[GFN1-xTB (tight binding)] 2H-tungsten diselenide, -3% (0001) biaxial strain: strain energy Es = 22.74 meV/atom, average in-plane normal stress (+ tensile, − compressive) = -6.798 GPa
[SevenNet-0 (machine-learned potential)] cubic FePtPd2 [F-43m]: ΔHf = -0.08 eV per atom
[GGA-PBE] Sc4Sb2O [I4/mmm]: density ρ = 5.154 g cm⁻³, average nearest-neighbour interatomic distance = 2.524 Å, lattice constant a = 4.244 Å, c-axis lattice parameter = 15.72 Å, mean first-shell distance at the Sc site = 2.759 Å
[SevenNet-l3i5+D3(BJ) (machine-learned potential)] monoclinic BiSbO4 (bismuth antimonate) [P2_1/c], -3% (001) biaxial strain: strain energy Es = 7.117 meV/atom, average in-plane normal stress (+ tensile, − compressive) = -1.305 GPa
[GGA-PBEsol] calcite-type GaBO3 [R-3c], -1.5% uniaxial strain along [1-100]: mean ε_trans = 0.464 %
[GGA-PBEsol] trigonal Mg4GeSiO8 [P3m1], -0.8% [0001] uniaxial strain: lattice constant a = 5.981 Å, c-axis lattice parameter = 4.832 Å, density ρ = 3.615 g cm⁻³, average nearest-neighbour interatomic distance = 1.806 Å, minimum first-shell distance around Ge = 1.725 Å, d_max from Ge to its first coordination shell = 1.788 Å
[rigid-ion Morse (force field)] rhombohedral MgZnO2 [R-3m], +1% (0001) biaxial strain: mean atomic volume = 9.4 A^3/atom
[GGA-PBE] rhombohedral ZrTi2Nb2N5 [R3m], sheared by +1.5% between the [0001] and [1-100] axes: average DOS within approximately ±0.2 eV of the Fermi level = 0.398 states/eV per atom, strain energy Es = 1.476 meV/atom, shear stress component = 2.982 GPa
[PET-OMAD-S (machine-learned potential)] PbFCl-type lanthanum oxyiodide: mean atomic volume = 29.2 A^3/atom; vs observed: volume = 26.12 Å³/atom (diffraction)
[MACE-MPA-0 (machine-learned potential)] hexagonal TaRuN2 [P-6] (remark: without LO-TO splitting): highest phonon wavenumber at q = 0 (without LO–TO splitting) = 468 1/cm
[revPBE] monoclinic NaVO2 [C2/m]: net spin moment = 0.00 μ_B/atom
[AM05] orthorhombic TiHf2Si6 [C222], at the lattice parameters of TiTa2Si6: average DOS within approximately ±0.2 eV of the Fermi level = 0.363 states/eV per atom